Calculated properties

Within HSE06, monoclinic CaSiN2 [Cc] is found to have a calculated least direct gap of 5.23 eV. Experimentally, CaSiN2 (Pbca) has an optical gap of 4.5 eV (at an unstated temperature, by diffuse reflectance). Within r²SCAN+rVV10, orthorhombic CsSb2Br7 [Fmm2] is found to have a density of 4.29 g/cm³ and a cohesive energy of 2.62 eV/atom.